| Crystal | Symmetry | Method | Remark | Result | experimental value |
|---|---|---|---|---|---|
| baryte (barium sulfate) | - | r²SCAN | - | maximum phonon wavenumber 1236 cm-1; ωLO,max at Γ 1236 cm-1; average phonon frequency ⟨ω⟩ 457 cm-1; Debye temperature from the first moment of the phonon density of states 877 K; largest phonon band gap 338 cm-1; zero-point vibrational energy (ZPVE) 85.0 meV atom⁻¹ | - |
| MgMnO3 | R-3 | r2SCAN+U | - | maximum phonon wavenumber 732 cm-1; ωLO,max at Γ 706 cm-1; average phonon frequency ⟨ω⟩ 428 cm-1; Debye temperature from the first moment of the phonon density of states 820 K; largest phonon band gap 6 cm-1; zero-point vibrational energy (ZPVE) 79.5 meV atom⁻¹ | - |
| cubic La3Pt3Bi4 | I-43d, cubic | r2SCAN+rVV10 | - | maximum phonon wavenumber 132 cm-1; average phonon frequency ⟨ω⟩ 83 cm-1; Debye temperature from the first moment of the phonon density of states 160 K; largest phonon band gap 0 cm-1; zero-point vibrational energy (ZPVE) 15.5 meV atom⁻¹; constant-volume specific heat capacity at 298 K 0.134 kJ/(kg K) | Debye temperature = 175 K (cubic I-43d, calorimetric, specific heat) |
| cubic RbEu3F10 | Fm-3m, cubic | r²SCAN | - | maximum phonon wavenumber 513 cm-1; ωLO,max at Γ 513 cm-1; average phonon frequency ⟨ω⟩ 223 cm-1; Debye temperature from the first moment of the phonon density of states 427 K; largest phonon band gap 61 cm-1; zero-point vibrational energy (ZPVE) 41.4 meV atom⁻¹ | - |
| rhombohedral Ho7PtI12 | R-3, rhombohedral | r2SCAN+rVV10 | has imaginary modes; may be too low, without LO-TO splitting | maximum phonon wavenumber 181 cm-1 | - |
| rhombohedral zinc fluorosilicate (ZnSiF6) | R-3, rhombohedral | r²SCAN | - | maximum phonon wavenumber 851 cm-1; ωLO,max at Γ 850 cm-1; average phonon frequency ⟨ω⟩ 367 cm-1; Debye temperature from the first moment of the phonon density of states 704 K; largest phonon band gap 92 cm-1; zero-point vibrational energy (ZPVE) 68.3 meV atom⁻¹ | - |
| 2H-tungsten disulphide | P63/mmc, hexagonal | r2SCAN+rVV10 | - | maximum phonon wavenumber 442 cm-1; average phonon frequency ⟨ω⟩ 285 cm-1; Debye temperature from the first moment of the phonon density of states 546 K; largest phonon band gap 109 cm-1; zero-point vibrational energy (ZPVE) 53.0 meV atom⁻¹; constant-volume specific heat capacity at 298 K 0.254 kJ/(kg K) | WS2 (2M (monoclinic, 1T' layers), C2/m): Debye temperature = 206.7 K (powder, calorimetric, heat capacity) |
| rhombohedral IrSF | R3m, rhombohedral | r2SCAN+rVV10 | - | maximum phonon wavenumber 480 cm-1; average phonon frequency ⟨ω⟩ 265 cm-1; Debye temperature from the first moment of the phonon density of states 509 K; largest phonon band gap 33 cm-1; zero-point vibrational energy (ZPVE) 49.4 meV atom⁻¹; constant-volume specific heat capacity at 298 K 0.263 kJ/(kg K) | - |
| CuZn(OH)3Cl | P21/m | r2SCAN+rVV10 | - | maximum phonon wavenumber 3700 cm-1; ωLO,max at Γ 3700 cm-1; average phonon frequency ⟨ω⟩ 759 cm-1; Debye temperature from the first moment of the phonon density of states 1456 K; largest phonon band gap 2712 cm-1; zero-point vibrational energy (ZPVE) 141.2 meV atom⁻¹ | - |
| monoclinic ZnIn2Te2Se2 | C2, monoclinic | r2SCAN+rVV10 | - | maximum phonon wavenumber 217 cm-1; ωLO,max at Γ 217 cm-1; average phonon frequency ⟨ω⟩ 125 cm-1; Debye temperature from the first moment of the phonon density of states 240 K; largest phonon band gap 14 cm-1; zero-point vibrational energy (ZPVE) 23.2 meV atom⁻¹ | - |
| zinc silicate-V | Imma, orthorhombic | r²SCAN | - | maximum phonon wavenumber 1002 cm-1; ωLO,max at Γ 1002 cm-1; average phonon frequency ⟨ω⟩ 407 cm-1; Debye temperature from the first moment of the phonon density of states 782 K; largest phonon band gap 88 cm-1; zero-point vibrational energy (ZPVE) 75.8 meV atom⁻¹ | Zn2SiO4 (willemite, R-3): Debye temperature = 815 K (298 K, calorimetric, effective value from room-temperature heat capacity) |
| trigonal BaPtTeO6 | P312, trigonal | r²SCAN | - | maximum phonon wavenumber 679 cm-1; ωLO,max at Γ 676 cm-1; average phonon frequency ⟨ω⟩ 370 cm-1; Debye temperature from the first moment of the phonon density of states 710 K; largest phonon band gap 133 cm-1; zero-point vibrational energy (ZPVE) 68.8 meV atom⁻¹ | - |